Within DFT-LDA, the (110) surface of Fe3NiB2 in Fmm2 (5.3 Å film) is found to have a WF of 4.9 eV.

Within GGA-PBEsol, the (001) face of palladium monosilicide (PdSi) in P2_13 (9.8 Å slab) is found to have a WF of 4.7 eV.

A (001) surface slab of vanadium monoboride (VB) (t ≈ 9 Å, outermost V atoms replaced with Ni) was studied in GGA-PBE, where its WF equals 5.2 eV.

A (10-10) surface slab of Pb1 Pt1 (~11 Å thick) was studied in GGA-PBE, where its WF equals 4.0 eV.

Sb substituting for Sn in a sheet of HfSnS2Se2 (25% Sb) was studied in rev-vdW-DF2, where its WF equals 6.3 eV.

The (110) face of CsCl-type HfCo (13.2 Å slab) was studied in GGA-PBEsol (remark: not the ground state), where its WF equals 4.1 eV.

Within revPBE, a (010) surface slab of Mo1 Nb1 W1 (approximately 9 Å thick, indexed in the ordered unit cell, with Si on the outermost Mo sites) is found to have a WF of 4.0 eV.

Within GGA-PBE, the (111) face of indium (In) in Im-3m (8.8 Å slab) is found to have a WF of 3.8 eV. As measured, In (I4/mmm) has a work function of 4.12 eV.

A (100) surface slab of ordered Sn0.5Si0.5 (t ≈ 11 Å, outermost Si atoms replaced with In) was studied in GGA-PBE, where its WF equals 3.9 eV.

Within rev-vdW-DF2, the (001) face of ordered NiGe0.5Si0.5 in P2_1/m (11.3 Å slab) is found to have a WF of 4.7 eV.

Within r²SCAN, the (110) face of Ge4 Sc1 Ta1 in F222 (8.8 Å slab) is found to have a WF of 4.2 eV.

The (110) face of pyrite-type ruthenium(IV) oxide (6.8 Å slab) was studied in r²SCAN, where its WF equals 5.0 eV. As measured, RuO2 (P42/mnm) has a work function of 4.95 eV (uniformly oxidised above 600 C).

The (11-20) face of C1 Hf1 Mo1 N1 in P3m1 (4.5 Å slab) was studied in GGA-PBEsol, where its WF equals 3.9 eV.

Within GGA-PBE, the (110) face of Si4 Ti1 V1 in F222 (6.1 Å slab) is found to have a WF of 4.2 eV.

The (11-20) surface of SnCdTe2 in R-3m (6.7 Å film) was studied in GGA-PBE, where its WF equals 4.6 eV.

The (001) face of titanium (Ti) in Fm-3m (6.2 Å slab) was studied in GGA-PBE, where its WF equals 3.9 eV. In experiments on Ti (hcp, P63/mmc), the work function is 4.33 eV.